{"formula": "rhombohedral BaCs12I14", "sg": "R-3, no. 148", "xc": "HSE06 hybrid DFT", "theoretical VBM–CBM gap [eV]": 4.74}
{"formula": "tetragonal CrTeI", "sg": "I4_1md, no. 109", "case": "transition: Curie", "xc": "HSE06 fit to orders, Monte Carlo", "Curie point from an HSE06 fit to magnetic orderings [K]": 242}
{"formula": "trigonal Al19Mn7", "sg": "P-3m1, no. 164", "xc": "r2SCAN meta-GGA", "mean atomic volume [Å³/atom]": 14.8}
{"formula": "hexagonal RhFeO3", "sg": "P6_3/mmc, no. 194", "xc": "r2SCAN+U", "remark": "the magnetic order is undecided", "maximum atomic magnetic moment μ_max [Bohr magnetons]": 3.76, "saturation magnetisation μ_0M_s [T]": 0.36, "FM stabilisation energy against the most favourable competing order [meV per magnetic atom]": -262}
{"formula": "VAsO4", "sg": "P21/c", "xc": "r2SCAN+U", "spin polarisation of the current along its most favourable direction [%]": 0.00, "maximum altermagnetic spin splitting [eV]": 0.00, "average altermagnetic spin splitting [eV]": 0.000, "energy of the lowest non-altermagnetic order relative to the lowest altermagnetic order [meV per magnetic atom]": -3.9}
{"formula": "orthorhombic Ir2CuO5", "sg": "Pmma, no. 51", "xc": "r2SCAN meta-GGA", "magnetic moment [μ_B/atom]": 0.00}
{"formula": "orthorhombic CuLuO3", "sg": "Pnma, no. 62", "xc": "r2SCAN+U", "E_compound − E_competing phases [meV/atom]": 67}
{"formula": "orthorhombic HfLa2O4", "sg": "Cmce, no. 64", "xc": "r2SCAN meta-GGA", "mean atomic volume [Å³/atom]": 17.3}
{"formula": "trigonal Ru2BiO6", "sg": "P-31m, no. 162", "xc": "r2SCAN meta-GGA", "theoretical VBM–CBM gap [eV]": 0.20}
{"formula": "SrCoSb2S5", "sg": "P21/c", "xc": "r2SCAN meta-GGA", "ΔH_f [eV per atom]": -0.81}
{"formula": "trigonal Zn2FeEr", "sg": "P-3m1, no. 164", "xc": "r2SCAN meta-GGA", "calculated density [g/cc]": 8.47, "E_compound − E_competing phases [meV/atom]": 81, "density of states at the Fermi energy [per eV per atom]": 0.60}
{"formula": "strontium carbide-II", "xc": "r2SCAN+rVV10", "shear modulus of elasticity [GPa]": 17, "Young's modulus E [GPa]": 46}
{"formula": "MnCo20Al2B7", "sg": "Fm-3m", "xc": "r2SCAN meta-GGA", "maximum atomic magnetic moment μ_max [Bohr magnetons]": 3.53, "saturation magnetisation μ_0M_s [T]": 1.11, "absolute DOS spin polarization at E_F [%]": 6, "FM stabilisation energy against the most favourable competing order [meV per magnetic atom]": 26}
{"formula": "tetragonal Ni2SrBaO4", "sg": "I4/mmm, no. 139", "case": "(103)-oriented surface", "xc": "r2SCAN meta-GGA", "surface formation energy [J/m2]": 0.75}
{"formula": "monoclinic WZrTe4", "sg": "C2/m, no. 12", "xc": "r2SCAN+rVV10", "ΔH_f [eV per atom]": -0.49}
{"formula": "cubic silver gallium sulfide (AgGaS2)", "sg": "Fd-3m, no. 227", "xc": "r2SCAN meta-GGA", "B_0 [GPa]": 90, "experimental value": "AgGaS2 (I-42d): bulk modulus = 60 GPa (give or take 8, by high-pressure x-ray diffraction)"}